DFT results

According to LAK, O6 Pb1 Sn1 Ti2 [P4mm, tetragonal] has a formation energy of -2.6 eV per atom. At the DFT (r2SCAN) level, Mo2 Nb1 S8 W1 [Pmm2, orthorhombic] (ε_biax = -3% in the (010) plane, all other strains zero) shows a density of states within about 0.4 eV of the Fermi level of 0.222 states/eV per atom. According to PBE+D3(BJ), BiSbSe3 [C2/m] has a volume of 27 Å³ per atom. According to DFT (PBE), full-Heusler MnRh2Ti has a computed band gap of 0.0 eV. According to DFT (PBEsol), NiAs-type niobium monosulfide ((0001)-plane biaxial strain: +2%) has a density of states within about 0.2 eV of the Fermi level of 0.658 states/eV per atom, a mean Fermi velocity of 5.185 10⁵ m/s, an energy relative to the unstrained cell of 10.36 meV/atom and a mean in-plane stress, positive in tension of 5.641 GPa. According to DFT (PBEsol), As1 Nb1 P1 Ta1 [Imm2, orthorhombic] ((100)-plane biaxial strain: +1%) (remark: doubtful: the k-mesh, or the interpolation on it, may be too coarse) has a density of states within about 0.2 eV of the Fermi level of 0.148 states/eV per atom. According to DFT (PBE), CsNaCd8Bi6 [Pmmm] (-0.75% biaxial strain in the (001) plane) (remark: doubtful) has an energy relative to the unstrained cell of 0.315 meV/atom. According to optB86b-vdW, RbCuF3 [Pm-3m] (on the lattice of RbMnF3) has a density of states within about 0.4 eV of the Fermi level of 0.394 states/eV per atom. At the rVV10 level, Hf1 Mo1 Te4 [Pm, monoclinic] shows a volume of 29 Å³ per atom. At the PET-OMat-S (machine-learned potential) level, C4 Mo1 Ta2 W1 [Amm2, orthorhombic] shows a formation energy of -0.2 eV per atom. At the AM05 level, ReO3-type tungsten(VI) oxide ((001)-plane biaxial strain: -2%) shows a volume of 13 Å³ per atom. Experimentally, unstrained WO3 (P21/c) has a volume of 13.22 Å³/atom (diffraction). At the DFT (PBEsol) level, C1 Hf1 Se4 [C2/m, monoclinic] shows a formation energy of 0.0 eV per atom. At the DFT (PBE) level, La1 Se4 Ta1 [Cmc21, orthorhombic] shows a volume of 27 Å³ per atom. At the DFT (PBEsol) level, Al2 In1 N4 Sc1 [P2/m, monoclinic] shows a shear modulus (Hill average) of 146.6 GPa, a Young's modulus (Hill average) of 360.7 GPa, a Poisson's ratio (Hill average) of 0.231, a longitudinal speed of sound in a polycrystal of 8.682 km/s and a transverse speed of sound in a polycrystal of 5.137 km/s. At the DFT (PBE) level, ordered AlP0.5Sb0.5 [R3m, rhombohedral] shows a volume of 25 Å³ per atom. According to DFT (PBE), fluorite zirconium dioxide (at 7.5 gigapascals) has an electron effective mass of 0.78 electron masses. According to DFT (PBEsol), Ag2 Al9 Cu1 [P4/mmm, tetragonal] ((001)-plane biaxial strain: +0.8%) has a computed band gap of 0.0 eV. At the MACE-MPA-0 (machine-learned potential) level, cubic perovskite cesium lead trifluoride (uniaxial [111] strain of +1%) shows an energy relative to the unstrained cell of 0.220 meV/atom and a uniaxial stress, positive in tension of 0.297 GPa. At the MACE-MPA-0 (machine-learned potential) level, As1 In4 P2 Sb1 [P-4m2, tetragonal] shows a bulk modulus of 55 GPa. At the DFT (PBE) level, SnGe7Si2 [R3m] (+2.25% biaxial strain in the (0001) plane, other dimensions held) shows a mean distance to the nearest neighbour of 2.498 Å, a shortest distance from Si to its first shell of neighbours of 2.442 Å and a longest distance from Si to its first shell of neighbours of 2.528 Å. According to DFT (PBEsol), a sheet of bismuth(III) telluride (Bi2Te3) has an ionization energy of 5.4 eV. At the DFT (PBEsol) level, Cd1 Mg1 S3 Zn1 [P3m1, trigonal] (remark: without LO-TO splitting) shows a highest zone-center phonon of 366 cm⁻¹. According to rSCAN, Sn3 Sr1 Te4 [Pm-3m, cubic] has a formation energy of -0.7 eV per atom. According to DFT-LDA, Bi1 Ga1 Se2 Te1 [R3m, rhombohedral] (remark: doubtful: the gap is so narrow that the bands may be crossed or inverted) has a computed band gap of 0.1 eV. At the DFT (PBEsol) level, CaMgH4 [P4/mmm] shows a density of 1.776 g/cm³, a mean distance to the nearest neighbour of 2.146 Å, a lattice constant a of 3.551 Å, a lattice constant c of 5.074 Å and a mean distance from the H site to its 10 nearest neighbours of 2.385 Å. According to DFT-LDA, Si1 V1 [Cmmm, orthorhombic] has a density of states within about 0.2 eV of the Fermi level of 0.738 states/eV per atom and a mean Fermi velocity of 4.431 10⁵ m/s. According to PET-OMat-S (machine-learned potential), Fe2 Mn1 Ni3 [P4/mmm, tetragonal] ((001)-plane biaxial strain: -1.6%) has a volume of 11 Å³ per atom. At the GFN1-xTB (tight binding) level, Co3 Ni2 Si10 [C2/m, monoclinic] (ε = +2% along [001], all other strain components zero) shows an energy relative to the unstrained cell of 3.485 meV/atom and a uniaxial stress, positive in tension of 3.597 GPa. According to DFT (PBE), Ca1 F4 Sn1 [R-3m, rhombohedral] has a volume of 16 Å³ per atom. According to DFT (PBEsol), Pb1 Se1 Sn4 Te4 [I4/mmm, tetragonal] has a volume of 31 Å³ per atom. According to TPSS, Pb2MgMoO6 [I4/m] has a computed band gap of 1.5 eV. At the vdW-DF-cx level, NbHfSTe3 [P3m1] (on the lattice of NbReSTe3) shows a density of states within about 0.2 eV of the Fermi level of 0.968 states/eV per atom.